Formula	Space group	Case	observed	Method	Remark	Calculated band gap [eV]
ScAu2Al	Fm-3m	-	band gap = 0 eV (a metal, no gap)	r2SCAN	-	0.00
InZnLaCa	F-43m	-	-	HSE06	-	0.00
PdRu2Hf3(101) surface	P4/mmm	12.1 Å slab	-	r²SCAN+SOC	-	0.00
NbSeSI2	P-1	freestanding sheet, layer number N = 1	-	r²SCAN+D3(BJ)	-	1.67
ZrRuIn	Cmcm	(110) surface, 8.1 Å film	-	WC	-	0.00
SnZrS3Se	Cm	freestanding sheet, 2L	-	rVV10	doubtful: the gap is so narrow that the bands may be crossed or inverted	0.10
W2Si	P-31m	-	-	mBEEF	-	0.00
A15 Mo(001) surface	-	10.6 Å slab	bulk Mo (Im-3m): band gap = 0 eV (a metal, no gap)	HSE06	-	0.00